With r²SCAN-L, we obtain for SnAuAgIn (I-4m2) (remark: doubtful) a ⟨v_F⟩ of 9.376 10⁵ m/s.

Calculations on D019 Fe3Sn (P63/mmc) (+1.2% biaxial strain in the (0001) plane) with DFT-HSE06 yield an average DOS within approximately ±0.2 eV of the Fermi level of 0.306 states/eV per atom, a spin polarisation near the Fermi level of -22.23 %, a highest spin moment of any atom of 3.094 μ_B, an E_strained − E_unstrained of 1.950 meV per atom and a mean in-plane stress (negative in compression) of 1.831 GPa. When unstrained Fe3Sn (P63/mmc) is measured, the ordered moment is 2.2 μB (for Fe, saturation magnetisation).

Calculations on davemaoite (calcium metasilicate) (#221) ((110) in-plane biaxial strain of +1.5%) with rigid-ion Morse (force field) yield an E_strained − E_unstrained of 6.669 meV per atom and a mean in-plane stress (negative in compression) of 7.203 GPa.

With MACE-MPA-0 (machine-learned potential), we obtain for Cd2 Hg2 Mg2 S5 Te1 (#5) (-1.5% [010] uniaxial strain) an E_strained − E_unstrained of 0.379 meV per atom and a tension-positive uniaxial stress of -0.293 GPa.

With rVV10, we obtain for Se3 Te1 W2 (#44) a polycrystalline shear modulus in the Voigt-Reuss-Hill approximation of 31.55 GPa, a Hill-averaged Young's modulus of 77.34 GPa, a largest normal-mode wavenumber at the simulation cell's Brillouin-zone center of 283.0 cm-1 and a ν (Hill average) of 0.226.

Calculations on Ba1 Cl2 I2 Sr1 (#160) with DFT-PBEsol yield a directionally averaged hole effective mass (harmonic mean) of 1.005 m_e and a largest normal-mode wavenumber at the simulation cell's Brillouin-zone center of 147.9 cm-1.

With DFT-r2SCAN, we obtain for Al1 Bi1 Cd2 O6 (#146) a lowest ω_opt(Γ) (< 0 if imaginary) of 87.52 cm-1.

With DFT-r2SCAN, we obtain for Cu2 O1 Se1 (#9) (remark: doubtful: the cells may differ in a second way, such as a distortion that only some of them made, so their differences needn't come from the stated change) a unit cell dimension a of 6.884 angstrom, a lattice parameter b of 6.886 angstrom and a lattice parameter c of 6.026 angstrom.

With DFT-r2SCAN, we obtain for LiTlCl2 (Cmcm) (+3% biaxial strain in the (010) plane) a unit cell dimension a of 4.158 angstrom, a lattice parameter b of 13.88 angstrom, a lattice parameter c of 7.314 angstrom, a mass density of 4.440 g/cm^3, an average nearest-neighbor distance ⟨d_NN⟩ of 2.599 angstrom and a min. Tl–1NN distance of 3.263 angstrom.

Calculations on Co2Si (Fm-3m) (on the lattice of Ir2Si) with DFT-r2SCAN yield an average DOS within approximately ±0.2 eV of the Fermi level of 1.510 states/eV per atom, a ⟨v_F⟩ of 2.350 10⁵ m/s, a spin polarisation near the Fermi level of -79.85 % and a highest spin moment of any atom of 0.862 μ_B.

With DFT-r2SCAN, we obtain for In1 N1 Ti3 (#221) (under biaxial strain of +2% in the (001) plane, other dimensions fixed) a lowest ω_opt(Γ) (< 0 if imaginary) of 152.4 cm-1.

With OFR2, we obtain for Al5 W1 (#155) a calculated VBM–CBM gap of 0.00 eV.

With HSE06+D3, we obtain for BiSCl (bismuth sulfide chloride) (#156) (lattice fixed to that of BiSBr) a calculated lowest direct bandgap of 2.569 eV. Experiment gives unstrained BiSCl (SbSI type, Pnma) a band gap of 1.89 eV.

Calculations on CaNiN (P42/mmc) with WC yield a V/N of 14.4 Å3/atom. In the lab, CaNiN (P42/mmc) shows a volume of 14.98 Å³/atom (diffraction).

Calculations on Ga3 In1 P2 Sb2 (#160) with DFT (LDA) (remark: without LO-TO splitting) yield a highest Γ-point phonon frequency of 361 cm-1.

With r²SCAN+D3(BJ), we obtain for CH2As4 (#6) a V/N of 17.3 Å3/atom.

With AM05, we obtain for Mo1 Ni1 Ti1 (#107) an average DOS within approximately ±0.2 eV of the Fermi level of 0.935 states/eV per atom, a ⟨v_F⟩ of 2.758 10⁵ m/s, a directionally averaged bare plasma frequency of 4.207 eV, an ω_p (basal plane) of 4.283 eV, a bare c-axis plasma frequency ω_p,c of 4.052 eV and a directionally averaged resistivity–mean free path product of 10.95 10⁻¹⁶ Ω m².

Calculations on Al4 Ga1 N2 Sb3 (#119) with DFT-r2SCAN yield an average DOS within approximately ±0.2 eV of the Fermi level of 0.354 states/eV per atom.

With DFT-r2SCAN, we obtain for Na2 Sn1 Te4 Zn1 (#82) a lowest ω_opt(Γ) (< 0 if imaginary) of 34.06 cm-1.

With DFT-r2SCAN, we obtain for KNaTeBr6 (P312) (+1% uniaxial strain along [11-20]) a lowest ω_opt(Γ) (< 0 if imaginary) of 10.27 cm-1, a direction-averaged optical dielectric constant of 3.344 and a polarization-averaged long-wavelength refractive index of 1.829.

Calculations on Al3 Sc2 Zn1 (#166) with HSE03+SOC yield an average DOS within approximately ±0.2 eV of the Fermi level of 0.581 states/eV per atom.

Calculations on In2 Mo1 O8 Se1 (#65) with PBEsol+DMFT yield a calculated VBM–CBM gap of 0.00 eV.

With HISS, we obtain for Al2 As3 In2 Sb1 (#160) (+3% [1-100] uniaxial strain) a V/N of 27.1 Å3/atom.

With DFT (LDA), we obtain for Li2 Rb1 Sb2 Sc1 (#164) a C13 of 16.28 GPa, a C33 of 51.88 GPa, a C44 of 21.07 GPa, a ν (Hill average) of 0.220, an aggregate compressional wave velocity V_P of 4.022 km/s and a S-wave velocity of the polycrystalline material of 2.409 km/s.